DFT results

Within r2SCAN meta-GGA, VRhCoIr [Pmmm] is found to have a lattice parameter a of 3.607 Å, a b lattice parameter of 3.742 Å, a lattice parameter c of 3.766 Å, a volumetric mass density of 13.23 g cm⁻³, a ⟨dNN⟩ of 2.598 Å and a distance from cobalt to the closest atom in its first coordination shell of 2.598 Å. Within mBEEF, Mg4Sn3GeAs8 [P1] (+2% uniaxial strain along [001]) is found to have an electron effective mass of 0.11 mₑ. Within HSE06 hybrid DFT, Sr4Bi2S [I4/mmm] is found to have a formation enthalpy of -1.35 eV/atom. Na2ZnSiTe4 [#82] was studied in r2SCAN meta-GGA, where its formation enthalpy equals -0.62 eV/atom. Within WC, L12 CrPt3 (-1.5% equibiaxial strain in (110)) is found to have a calculated band-gap energy of 0.00 eV. Within optB88-vdW, C5H4Br2OS2 [#15] is found to have a hole conductivity effective mass (directional harmonic mean) of 1.147 mₑ. LaIrSbO6 [#163] was studied in BLYP, where its total magnetic moment per atom equals 0.11 μB/atom. Within PBEsol+DMFT, Co3BSn [#221] is found to have a highest long-lived on-site d-electron moment in the paramagnetic (PM) phase of 0.225 μB, a maximum equal-time d-shell moment of 1.400 μB and a quasiparticle mass enhancement 1/Z of 1.586. Within r2SCAN meta-GGA, CaLaN [P4/nmm] is found to have a volumetric mass density of 3.884 g cm⁻³, a ⟨dNN⟩ of 2.846 Å, a lattice parameter a of 4.538 Å, a lattice parameter c of 8.013 Å and a mean distance between the calcium site and the 9 closest atoms of 3.726 Å. Within GW (G₀W₀@PBEsol), LiAgAl2Sn2Se8 [Imm2] (+1.5% uniaxial strain along [001]) is found to have a calculated band-gap energy of 0.60 eV. MgCuSTe [#123] (at a pressure of 3 GPa) was studied in PBEsol+D3(BJ), where its DOS near EF (about ±0.2 eV) equals 0.373 states/eV per atom and its average Fermi velocity equals 5.939 10⁵ m/s. Sc3YN2 [#194] (+1.2% equibiaxial strain in (0001)) was studied in r2SCAN meta-GGA, where its strain perpendicular to the (0001) plane equals -0.473 %. PuCo2 [#227] was studied in optPBE-vdW, where its DOS near EF (about ±0.2 eV) equals 3.055 states/eV per atom and its maximum atom-resolved spin moment equals 0.000 μB. Ir3PtNi2 [#156] was studied in HISS, where its calculated band-gap energy equals 0.00 eV. Within HSE06 hybrid DFT, Cu2HgSiS4 [I-42m] (at 4 GPa) is found to have an electron effective mass of 0.23 mₑ. Within BEEF-vdW, NbRh2 [#194] is found to have a calculated band-gap energy of 0.00 eV. A freestanding sheet of Sb4S3Se3 (biaxial in-plane strain ε = +2%) was studied in HSE06@PBE (remark: doubtful), where its ionization energy equals 5.99 eV. Cs2CrBr6 [#225] (+3% [110] uniaxial strain) was studied in PBEsol+DMFT, where its calculated band-gap energy equals 0.00 eV. La8Pt2Se2TeS3 [C2/m] (-2.25% biaxial strain in the (100) plane) was studied in r2SCAN+SOC, where its DOS near EF (about ±0.4 eV) equals 0.592 states/eV per atom. Within optB88-vdW, ScHfAu4Si2 [#38] (ε_biax = -2.4% in the (001) plane, all other strains zero) is found to have a DOS near EF (about ±0.2 eV) of 0.278 states/eV per atom. Within LC-ωPBE, Si [Ia-3] (+3% uniaxial strain along [110], other dimensions held) is found to have an E_strained − E_unstrained of 11.36 meV per atom and a stress along the uniaxial loading direction (positive for tension) of 6.652 GPa. Within HSE06 hybrid DFT, ZnWO4 [#13] is found to have a lattice parameter a of 4.704 Å, a b lattice parameter of 5.744 Å, a lattice parameter c of 4.930 Å, a volumetric mass density of 7.810 g cm⁻³, a ⟨dNN⟩ of 1.870 Å and a ∠(a, c) of the conventional cell of 90.79 °. In the lab, it shows a = 4.699, b = 5.729, c = 4.937 Å (single crystal, 293 K, single-crystal X-ray diffraction, on the paper's own axes) and a density of 7.8 g/cm³ (experimental density). HfTi3O8 [#71] (-0.8% [100] uniaxial strain) was studied in HSE06 hybrid DFT, where its calculated band-gap energy equals 3.60 eV. Within GW (G₀W₀@HSE06), In2TeSe [#69] (-0.75% equibiaxial strain in (010)) is found to have a calculated min. direct gap of 0.538 eV.